Calculations on Mg2AuGaSe4 (I-42m) with LDA yield a calculated Eg (direct) of 0.648 eV. With HSEsol, we obtain for a (11-20)-oriented surface of YGaN2 (P3m1, No. 156) (film thickness 7.0 Å) a calculated Eg (direct) of 2.474 eV. Calculations on a (100)-oriented surface of InGa4P4Sb (Imm2, No. 44) (film thickness 4.0 Å) with HSE06 yield a calculated Eg (direct) of 2.273 eV. With HSE06, we obtain for BeCd3S4 (I-42m) a calculated Eg (direct) of 2.699 eV. With HSE06, we obtain for a (10-10)-oriented surface of In5AlAs6 (P31m, No. 157) (film thickness 6.4 Å) a calculated Eg (direct) of 1.847 eV. With GW (G₀W₀@r2SCAN), we obtain for a (001)-oriented surface of lithium oxide (P4_2/mnm, No. 136) (film thickness 9.2 Å) (remark: doubtful) a calculated Eg (direct) of 5.647 eV. With HSEsol, we obtain for a free-standing 2D crystal of Sn2SSe3 (Pmn2_1, No. 31) (thickness of 2 layers) a calculated Eg (direct) of 1.515 eV. Calculations on Pb4SnSe5 (C2/m, No. 12) with HISS+SOC (remark: doubtful: the gap is so narrow that the bands may be crossed or inverted) yield a calculated Eg (direct) of 0.143 eV. Calculations on the (10-10) surface of CsK2At3 (P-3m1) (18.1 Å film) with HSE06 yield a calculated Eg (direct) of 3.011 eV. Calculations on La2GeI2 (R-3m) with HSE06 yield a calculated Eg (direct) of 0.776 eV. With HSE06, we obtain for a (010)-oriented surface of Na2ZrSe3 (C2/m, No. 12) (film thickness 12.0 Å) a calculated Eg (direct) of 1.829 eV. With HSE06, we obtain for a (100)-oriented surface of B3N2P (I-4m2, No. 119) (film thickness 6.9 Å) a calculated Eg (direct) of 1.622 eV. Calculations on a (100)-oriented surface of RbAgH2Br4 (I222, No. 23) (film thickness 9.2 Å) with HLE16 yield a calculated Eg (direct) of 3.666 eV. Calculations on the (100) surface of Sr2ZnPAs (P21/m) (21.1 Å film) with PBEsol yield a calculated Eg (direct) of 0.464 eV. Calculations on a (010)-oriented surface of Cd5SSe2Te2 (Cm, No. 8) (film thickness 6.6 Å) with HISS yield a calculated Eg (direct) of 2.603 eV. In experiments on La2CrO6 (C2/c), the band gap is 2.39 eV (powder, diffuse reflectance absorption edge). Calculations on La2CrO6 (C2/c, No. 15) with r2SCAN+rVV10 yield a calculated Eg (direct) of 2.204 eV. Experiment gives bulk Nb2O5 (orthorhombic T-phase, Pbam) a band gap of 3.42 eV (powder, UV-vis spectroscopy). Calculations on a (010)-oriented surface of R-niobium pentoxide (film thickness 9.6 Å) with r2SCAN+D3(BJ) yield a calculated Eg (direct) of 2.691 eV. Calculations on CaLa2HfO6 (P21/c) with HSE06 yield a calculated Eg (direct) of 6.453 eV. With r2SCAN, we obtain for a free-standing 2D crystal of titanium disulfide (C2/m, No. 12) (thickness of 2 layers) a calculated Eg (direct) of 0.612 eV. Calculations on the (010) surface of Hg3SSe2 (Cc) (12.8 Å film) with HSE06 yield a calculated Eg (direct) of 0.989 eV. Calculations on a free-standing 2D crystal of NbTeSeI2 (C2/m, No. 12) (1-layer) with HSEsol yield a calculated Eg (direct) of 1.973 eV. With PBEsol, we obtain for the (11-20) surface of MgCd3S3Se (P3m1) (6.2 Å film) a calculated Eg (direct) of 2.139 eV. Calculations on a (100) slab of Cd2HgTe3 (film thickness ca. 14 Å, Miller–Bravais indices {11-20} in the underlying hexagonal lattice) with HSE06 yield a calculated Eg (direct) of 1.770 eV. With HSE12, we obtain for a (001)-oriented surface of SnGeO4 (C2/m, No. 12) (film thickness 7.4 Å) a calculated Eg (direct) of 4.801 eV. Calculations on a (110)-oriented surface of Ca3SiO4Br2 (P-1, No. 2) (film thickness 8.8 Å) with HSE06 yield a calculated Eg (direct) of 4.969 eV. With HSE06, we obtain for a (001)-oriented surface of Sr2VN3 (C2/c, No. 15) (film thickness 6.1 Å) a calculated Eg (direct) of 2.726 eV. With HISS, we obtain for a (010)-oriented surface of GaAl3P2Sb2 (Cm, No. 8) (film thickness 4.1 Å) a calculated Eg (direct) of 2.753 eV. Calculations on RbNaTlBi (R3m, No. 160) with PBEsol yield a calculated Eg (direct) of 0.745 eV. With HSE06, we obtain for a (110)-oriented surface of Ga2AsBi (I-42d, No. 122) (film thickness 19.1 Å) a calculated Eg (direct) of 0.662 eV. With rVV10, we obtain for Sr2RuH6 (Fm-3m, No. 225) a calculated Eg (direct) of 2.194 eV. Calculations on SnGeSeTe (R3m, No. 160) with WC yield a calculated Eg (direct) of 0.428 eV. Calculations on a (11-20)-oriented surface of Hg2Zn2S3Te (P3m1, No. 156) (film thickness 4.0 Å) with r2SCAN yield a calculated Eg (direct) of 2.359 eV.